Computed values

formula; symmetry; case; method; remark; result; experiment
Pt3Se4Te2; P3m1; -; HSE06+D3(BJ); -; volume per atom 20.3 Å³ per atom; -
ordered Zn0.5Hg0.5InF5; P-1; -; SevenNet-0 (machine-learned potential); -; formation energy per atom -2.15 eV atom⁻¹; -
ordered SnS0.2Se0.8; C2/m; -; r2SCAN+rVV10; -; formation energy per atom -0.45 eV atom⁻¹; -
HgCN2 (mercuric cyanamide); P21/c; -; OFR2; -; calculated minimum direct energy gap 2.066 eV; -
Ga4AlBAs6; P3m1; -; r2SCAN0; -; calculated bandgap energy 1.45 eV; -
scandium tin telluride ScSnTe; P4/nmm; -1% biaxial strain in the (001) plane; DFT-PBEsol; -; "density of electronic states g(E) within roughly 0.2 eV on either side of the Fermi level 0.479 states/eV per atom; E(ε) − E(0) 2.399 meV/atom; average in-plane normal stress (+ tensile, − compressive) -1.717 GPa"; -
ordered CdSe0.2Te0.8; R3m; -; DFT-PBEsol; -; calculated minimum direct energy gap 0.347 eV; CdSe0.2Te0.8 (alloy, F-43m): band gap = 1.43 eV (photoluminescence)
ordered Si0.5Ge0.25Sn0.25; P3m1; at 0.5 GPa; DFT-PBEsol; -; "density of electronic states g(E) within roughly 0.2 eV on either side of the Fermi level 0.152 states/eV per atom; average Fermi velocity 3.893 10⁵ m/s"; -
ordered Mg0.5Cd0.5GeAs2; I-4; -; SCAN; -; electron effective mass 0.05 m_0; -
ordered Ge0.2Si0.8C; Imm2; on the lattice of SnSi4C5; DD-r2SCANH; -; calculated minimum direct energy gap 2.556 eV; -
Ta3NbC2; Pm; -; DFT-r2SCAN; -; formation energy per atom -0.71 eV atom⁻¹; -
intermetallic RuAgZnSn; F-43m; -; WC; -; "density of electronic states g(E) within roughly 0.2 eV on either side of the Fermi level 0.584 states/eV per atom; average Fermi velocity 5.756 10⁵ m/s"; -
Heusler TaNi2Al; -; on the lattice of HfNi2Al; DFT-HSE06; -; "density of electronic states g(E) within roughly 0.2 eV on either side of the Fermi level 0.377 states/eV per atom; spin polarisation in the vicinity of the Fermi level -10.46 %; maximum atom-resolved spin moment 0.039 Bohr magnetons"; -
NiAs-type vanadium(II) sulfide; -; -; SevenNet-0 (machine-learned potential); -; formation energy per atom -0.87 eV atom⁻¹; formation enthalpy = -188 kJ/mol (B8, 298 K)
LiNbO3-type zinc metatitanate; R3c; -; PET-MAD-S 1.6 (machine-learned potential); -; relative total energy (R-3 phase taken as zero) 24.02 meV/atom; -
intermetallic Hf2ZrGa3; Cmmm; +1.5% biaxial strain in the (001) plane; DFT-PBEsol; without LO-TO splitting; maximum zone-center phonon frequency (no LO-TO splitting) 218 cm⁻¹; -
AlB3P2Sb2; Cmm2; -; DFT-r2SCAN; -; lowest q = 0 optical phonon frequency ν_opt (minus sign if imaginary) 110.9 cm⁻¹; -
calcium antimonide CaSb; P63/mmc; -; DFT-PBEsol; -; formation energy per atom -0.92 eV atom⁻¹; -
LaYMo2B2N2; P4mm; -; DFT-HSE06; doubtful: it includes the strain energy of another functional's geometry; formation energy per atom -0.90 eV atom⁻¹; -
hafnium zirconium tin sulfide Hf2ZrSnS8; C2/m; -; DFT-r2SCAN; doubtful: the gap is so narrow that the bands may be inverted; directional harmonic mean hole mass ⟨1/mh*⟩⁻¹ 0.819 m_0; -
ordered Mg0.5Zn0.5SiSb1.5P0.5; P1; +1.6% uniaxial strain along [001]; DFT-r2SCAN; -; calculated minimum direct energy gap 1.038 eV; -
intermetallic Sr8BaLaZn2; I4/mmm; -; DFT-HSE06; -; calculated bandgap energy 0.00 eV; -
Ba2HfS2Se2; I4/mmm; -; DFT-PBEsol; doubtful; directional harmonic mean hole mass ⟨1/mh*⟩⁻¹ 0.534 m_0; -
Ba3Sn2O7; Cmmm; +2% biaxial strain in the (001) plane, other dimensions held; DFT-PBEsol; -; "lowest q = 0 optical phonon frequency ν_opt (minus sign if imaginary) 30.00 cm⁻¹; ⟨ε∞⟩ 4.492; orientationally averaged refractive index in the long-wavelength limit 2.119"; -